Simulation summary

ordered HgS0.5Se0.5 (R3m) / Stillinger-Weber (force field) / V/N 27 A^3/atom
WPBr, sheet / DFT-PBEsol / lowest zone-center optical phonon frequency (negative if imaginary) 148.9 cm^-1
SrSn2As2 (R-3m), +0.8% biaxial strain parallel to (0001) / revPBE+D3(BJ) / strain energy 1.135 meV/atom / mean in-plane stress σ∥ (positive = tensile) 0.838 GPa
cubic silicon nitride, -0.8% biaxial strain parallel to (110) / DFT-r2SCAN / crystal density 4.088 g/cc / average nearest-neighbor distance ⟨dNN⟩ 1.792 angstrom / minimum first-shell distance around Si 1.759 angstrom / largest Si–ligand distance in the first coordination shell 1.873 angstrom / perpendicular strain ε⊥ along the (110) normal 0.248 %; vs measured: unstrained Si3N4 (γ, spinel, Fd-3m): density 4.03 g/cm³
ordered Mg0.75Zn0.25O (C2/m), ordered C2/m structure with 46% unlike-atom pairs / DFT-PBE / V/N 10 A^3/atom
ordered W0.5Mo0.5S2, nanosheet, using the WMoSe4 cell parameters / DFT-PBE / lowest zone-center optical phonon frequency (negative if imaginary) 132.0 cm^-1
molybdenum diselenide, nanosheet, uniaxial strain εyy = +1%, y in-plane and ⊥ shortest lattice vector / DFT-PBE / CBM depth below vacuum 4.0 eV
Na3P (Fm-3m) / PET-OMat-S (machine-learned potential) / V/N 21 A^3/atom; vs measured: Na3P (P63/mmc): volume 23.32 Å³/atom (165 K, diffraction)
Hf2Nb2VC5 (R3m) / DFT-PBEsol / unit cell dimension a 3.151 angstrom / unit-cell parameter c 38.42 angstrom / crystal density 9.860 g/cc / average nearest-neighbor distance ⟨dNN⟩ 2.206 angstrom
Cd4Mn2Se3Te3 (Pm), -3.6% biaxial strain in the (001) plane / DFT-PBE / maximum atom-resolved spin moment 4.289 μB / strain energy 19.07 meV/atom / mean in-plane stress σ∥ (positive = tensile) -2.711 GPa
RuCuAl2 (Cmme), uniaxial strain ∥ [100]: -1.2% / DFT-PBEsol / density of states N(E) averaged over approximately EF ± 0.2 eV 0.458 states/eV per atom / strain energy 1.865 meV/atom / σ (uniaxial, tension positive) -4.018 GPa
2H-tungsten diselenide / DFT (LDA) / computed Eg^dir 1.506 eV; vs measured: smallest direct gap 1.69 eV (0 K, reflectance of the A exciton)
SrNi2As2 (I4/mmm), +2% biaxial strain in the (001) plane / PET-MAD-S 1.6 (machine-learned potential) / V/N 18 A^3/atom
IrPtAgAl (P4mm) / DFT-PBE / bulk modulus K 162 GPa
HfZrSiO6 (P3m1) / MACE-MPA-0 (machine-learned potential) (remark: without LO-TO splitting) / highest phonon wavenumber at q = 0 (without LO–TO splitting) 794 cm^-1
TaW3 (Pm-3n), -2% biaxial strain parallel to (110) / DFT (LDA) / V/N 16 A^3/atom
MgZnW2O8 (P2) / PET-OMat-S (machine-learned potential) / V/N 12 A^3/atom
magnesium chromite (Fd-3m) / SCAN (remark: not the ground state) / V/N 10 A^3/atom; vs measured: volume 10.32 Å³/atom (293 K, diffraction)
bismuth monobromide (C2/m), using the BiI cell parameters / rVV10 (remark: without LO-TO splitting) / highest phonon wavenumber at q = 0 (without LO–TO splitting) 131 cm^-1
Sc3In3AlN7 (Cm) / DFT-PBEsol / E_f -1.0 eV/atom
VNb2O7 (Cm) / PBE+U / V/N 14 A^3/atom
SnReS2Se2 (P3m1) / DFT-PBE (remark: doubtful: it includes the strain energy of another functional's geometry) / E_f -0.1 eV/atom
TaMo3Se8 (Imm2), +1% biaxial strain parallel to (010) / PBE+D3(BJ) / strain energy 2.476 meV/atom / mean in-plane stress σ∥ (positive = tensile) 2.058 GPa
zinc telluride (F-43m), -0.5% biaxial strain parallel to (001) / WC / V/N 28 A^3/atom; vs measured: unstrained ZnTe (F-43m): volume 28.22 Å³/atom (diffraction)